Simulation summary

When LaYSe3 [Fdd2] is calculated with SOGGA11, the cell volume per atom is 33.5 Å³/atom.

We ran hybrid DFT (HSE06) on Pb3S2Te [P-3m1] and found that its computed smallest valence-to-conduction band gap at the same k-point is 0.872 eV.

We ran DFT (r2SCAN) on Li3SbSe4 [I-42m] (on the lattice of Li3SbS4) and found that its mean nearest-neighbour distance is 2.402 Å and its mean distance d_avg of the 4 nearest atoms from the Se site is 2.420 Å.

We ran N12 on In2AlAsSb2 [P3m1] and found that its computed E_g is 0.00 eV.

We ran hybrid DFT (HSE06) on MgSbO2F [P2_1/m] and found that its computed smallest valence-to-conduction band gap at the same k-point is 4.863 eV.

We ran SevenNet-0 (machine-learned potential) on LaAlGa2O6 [R-3] and found that its formation energy from the elements is -2.56 eV per atom.

When KAl2F7 [Cmmm] is calculated with r2SCAN+D3(BJ)-ATM, the effective mass of electrons is 0.53 m_e.

When GeAs2Te4 [R-3m] (-1.2% biaxial strain in the (0001) plane) is calculated with r2SCAN+rVV10, the cell volume per atom is 27.4 Å³/atom.

We ran HISS on V4AlMo3 [Fmmm] and found that its wavenumber of the lowest-lying optical phonon at the Brillouin zone centre (negative if imaginary) is 152.4 cm⁻¹.

We ran HSE06+BSE on K2FCl [R-3m] and found that its lowest direct exciton binding energy is 1.152 eV, its E_opt (first bright exciton) is 5.184 eV and its refractive index at 589 nm including excitonic effects is 1.621.

When Hf2TiTe6 [P-3m1] is calculated with r2SCAN+D3(BJ) (remark: without LO-TO splitting), the highest Γ-point phonon frequency is 254 cm⁻¹.

When CaGeTe2 [Pm] is calculated with DFT (r2SCAN), the cell volume per atom is 31.3 Å³/atom.

When TaPt5 [C2/m] is calculated with vdW-DF3-opt1, the formation energy from the elements is -0.54 eV per atom.

When Ti2TaMo3 [P2/m] is calculated with DFT (r2SCAN), the N(E) within ~0.2 eV of E_F is 1.109 states/eV per atom, the direction-averaged ω_p is 6.125 eV and the orientationally averaged ρλ figure of merit is 6.656 10⁻¹⁶ Ω m².

When FrAu2CuSe2 [C2/m] (+2% uniaxial strain along [010]) is calculated with DFT (PBEsol), the wavenumber of the lowest-lying optical phonon at the Brillouin zone centre (negative if imaginary) is 34.19 cm⁻¹.

When ScCu4Zn [F-43m] is calculated with DFT (PBEsol), the lattice parameter a is 6.835 Å, the ρ is 7.584 g/cm³ and the mean nearest-neighbour distance is 2.549 Å.

When Ga3PSb2 [P3m1] (+1.5% shear strain between [0001] and [11-20]) is calculated with DFT (r2SCAN), the N(E) within ~0.2 eV of E_F is 0.030 states/eV per atom, the strain energy per atom is 0.631 meV/atom and the τ_shear is 0.520 GPa.

Measurements on AgAlTe2 (I-42d) find a band gap of 2.27 eV. We ran WC on AgAlTe2 [P42/m] and found that its computed E_g is 1.54 eV.

We ran hybrid DFT (HSE06) on Ca2FeCo3Si2P2 [C2] (-2.4% biaxial strain in the (001) plane) and found that its N(E) within ~0.2 eV of E_F is 0.235 states/eV per atom, its strain energy per atom is 16.14 meV/atom and its mean in-plane stress σ_∥ (positive = tensile) is -8.094 GPa.

We ran HISS on Zr2TiS2Se4 [P3m1] and found that its computed smallest valence-to-conduction band gap at the same k-point is 1.126 eV.

We ran hybrid DFT (HSE06) on Sr2IrPdN2 [Pmmm] and found that its N(E) within ~0.2 eV of E_F is 0.309 states/eV per atom.

We ran DFT (r2SCAN) on CoCN2 (cobalt carbodiimide) [P6_3/mmc] (-3% biaxial strain in the (0001) plane) and found that its cell volume per atom is 8.4 Å³/atom.

When CuBaF3 [Pm-3m] is calculated with DFT (PBEsol) (remark: without LO-TO splitting), the highest Γ-point phonon frequency is 374 cm⁻¹.

When NbPd3 [P6_3/mmc] is calculated with WC, the computed E_g is 0.00 eV.

We ran DFT (PBEsol) on ScRh2NiB [P4/mmm] (-1.5% biaxial strain in the (110) plane) and found that its N(E) within ~0.2 eV of E_F is 0.060 states/eV per atom, its strain energy per atom is 6.448 meV/atom and its mean in-plane stress σ_∥ (positive = tensile) is -5.440 GPa.

Experimentally, As2S3 (P21/c) has a volume of 23.38 Å³/atom (diffraction). We ran PET-OMat-S+D3(BJ) (machine-learned potential) on As2S3 (arsenic trisulfide) [Pnma] and found that its cell volume per atom is 21.0 Å³/atom.

We ran DFT (r2SCAN) on Pb4Se3S [Cm] and found that its K_0 is 9 GPa.

Experiment gives Sb2SeTe2 (rhombohedral tetradymite-type, R-3m) at ambient pressure a highest zone-centre phonon of 168 cm⁻¹ (300 K, polarised micro-Raman). When tetradymite-type Sb2SeTe2 [R-3m] (at 1 GPa) is calculated with rVV10 (remark: without LO-TO splitting), the highest Γ-point phonon frequency is 170 cm⁻¹.

When CsRb2AuF4 [Imm2] is calculated with DFT (PBEsol), the wavenumber of the lowest-lying optical phonon at the Brillouin zone centre (negative if imaginary) is -178.6 cm⁻¹.

Experimentally, BN (P63/mmc) has an electron mobility of 50 cm²/(V s) (hexagonal) and a hole mobility of 20 cm²/(V s) (hexagonal (h-BN)). We ran PBEsol on HSE06 bands + SOC on h-boron nitride (started as P63/mmc) and found that its mean mobility of electrons over crystal directions at 300 K is 52.24 cm2/V·s, its electron mobility in the ab plane at 300 K is 74.40 cm2/V·s, its μ_e along c at 300 K is 7.912 cm2/V·s, its Tr(μ_h)/3 at T = 300 K is 83.57 cm2/V·s, its in-plane (ab) hole mobility at 300 K is 113.7 cm2/V·s and its μ_h along c at 300 K is 23.40 cm2/V·s.

We ran SCAN+rVV10 on Ga3AlN2As2 [Cm] (remark: doubtful: it includes the strain energy of another functional's geometry) and found that its formation energy from the elements is -0.35 eV per atom.

When Ru4PtAl5 [P4/mmm] is calculated with DFT (PBEsol) (remark: without LO-TO splitting), the highest Γ-point phonon frequency is 359 cm⁻¹.